Computed values

Crystal; Space group; System; Theory; Remark; Result; measured
Na₅CuO₂Te; P4/mmm; point defect Sb_Te, 1 out of 4; PBEsol; -; "calculated widest gap near the Fermi level 1.104 eV; calculated gap between filled and empty levels 0.000 eV"; -
Ta₂Cr (001); I4/mmm; 14.5 Å thin film; PBEsol; -; calculated band gap 0.00 eV; -
Y₃MnAl₃Ge₂ (10-10); P-62m; 11.9 Å thin film; optB88-vdW; not the ground state; "density of states within about 0.2 eV of the Fermi level 0.645 states/eV per atom; spin polarisation near the Fermi level -44.14 %; largest spin moment on one atom 2.511 μB"; -
GeSe; R-3m; sheet, 1 layer; HSE06; doubtful; ionization energy 6.14 eV; GeSe (orthorhombic (GeS-type, Pnma)): ionisation energy 5.47 eV (photoemission)
BaIn₄Ge₂ (001); P4₂/mnm; 8.9 Å thin film; PBEsol; doubtful; density of states within about 0.2 eV of the Fermi level 0.523 states/eV per atom; -
B₅PAs₂Sb₂ (010); Imm2; 3.5 Å thin film; PBEsol; -; surface energy 1.04 J/m²; -
CoCl3; R-3; sheet, 1 layer; LDA; -; electron affinity 5.61 eV; -
AgInSnSe₄; Imma; -; PBEsol; -; volume 25.5 Å³ per atom; -
In₃Ga₃As₅Sb; Pmm2; point defect Zn_In (next to 4 As), 1 out of 6; r2SCAN; -; "lattice constant a 4.176 Å; lattice constant b 12.43 Å; lattice constant c 5.993 Å; mean distance from the doped site to its 4 nearest neighbours 2.474 Å; change in volume per atom -2.264 %"; -
Zr₄NiCu (101); P4/mcc; 8.0 Å thin film; HISS+SOC; doubtful: it includes the strain energy of another functional's geometry; surface energy 1.82 J/m²; -
LaPdP; P6₃/mmc; point defect Ag_Pd, 1 out of 8; r2SCAN-L; doubtful: it includes the strain energy of another functional's geometry; substitution energy 1.58 eV; -
NiTa₂F₁₂; P-1; 2D form, 2-layer-thick film; HSE06; -; magnetic moment 0.13 μB per atom; -
Ti₄Mo; P-1; point defect Ti_Mo (q = 0), 30-atom supercell; LDA; -; density of states within about 0.4 eV of the Fermi level 1.457 states/eV per atom; -
SrMg₃SnN₄; Cm; point defect v_N (q = 0) (site 3 of 4), supercell size: 27 atoms, reference: pure elements; r2SCAN; -; formation energy 3.58 eV; -
CaMnNiP₂ (100); I-4m2; 3.8 Å thin film; HSE06; -; magnetic moment 0.82 μB per atom; -
HfZrTiS₆; Cm; 2D form, 2-layer-thick film; HSE06+D3; -; "mean distance to the nearest neighbour 2.472 Å; height between the outermost atoms 8.973 Å; mean spacing of the layers 6.029 Å"; -
Zr2PdAl3; P63/mmc; (10-10) surface, 13.9 Å film; HSE06; -; work function 3.74 eV; -
zincblende BP; -; point defect Sb_B, 1 out of 27; r2SCAN; -; substitution energy 6.83 eV; -
InGa₂P₂As; Imm2; -; PET-OMAD-S (machine-learned potential); -; volume 22.6 Å³ per atom; -
D022 TaAl3; I4/mmm; Bi substituting for Al (site 1 of 2), 1 in 27; LDA; doubtful: it includes the strain energy of another functional's geometry; substitution energy 3.30 eV; -
LaYGa2Al2; P-3m1; neutral La vacancy, 24-atom cell; PBEsol; -; density of states within about 0.4 eV of the Fermi level 0.600 states/eV per atom; -
Sc2Hf2Co3; R-3m; -; PET-OMat-S (machine-learned potential); -; "shear modulus (Hill average) 49.16 GPa; Young's modulus (Hill average) 129.4 GPa; elastic constant C11 178.5 GPa; elastic constant C12 81.41 GPa; elastic constant C13 90.22 GPa; elastic constant C33 176.1 GPa"; -
Ta₃Cr₈Ga; P3m1; -; vdW-DF3-opt2; -; density of states within about 0.4 eV of the Fermi level 0.835 states/eV per atom; -
Mg₃HfZr₁₂; P4/mmm; -; r2SCAN+D3(BJ)-ATM; -; density of states within about 0.4 eV of the Fermi level 1.036 states/eV per atom; -
BaH₂TeO₂F₄; Pmn2₁; -; PBEsol; -; bulk modulus 41 GPa; -
CsCuBr3; I4/mmm; (100) surface, 14.6 Å film; PBEsol; -; electron affinity 5.65 eV; -
Fe₅B₂Si; I4/mcm; point defect Al_B, 1 out of 8; HSE06; doubtful; net spin moment of the cell 52.86 μB; -
Sn3Ge3Se3STe2; Cm; -; r2SCAN; doubtful: it includes the strain energy of another functional's geometry; formation energy -0.21 eV per atom; -
TaW6; I4/mmm; (100) surface, 6.3 Å film; r2SCAN; -; surface energy 4.23 J/m²; -
Hf₂Mn₃Ge (10-10); P6₃/mmc; 12.8 Å thin film; SOGGA; -; magnetic moment 0.38 μB per atom; -
LaRuNiGa₂ (100); P4/nmm; 8.7 Å thin film; r2SCAN; -; "mean distance to the nearest neighbour 2.506 Å; distance between the film's outermost nuclei 6.967 Å; shortest distance between two atoms 2.307 Å"; -
ordered AlP₀.₅As₀.₅; C2/m; point defect v_Al (q = 0) (next to 2 Al, 2 As and 4 P), 32-atom supercell; HSE06; doubtful; density of states within about 0.4 eV of the Fermi level 0.278 states/eV per atom; -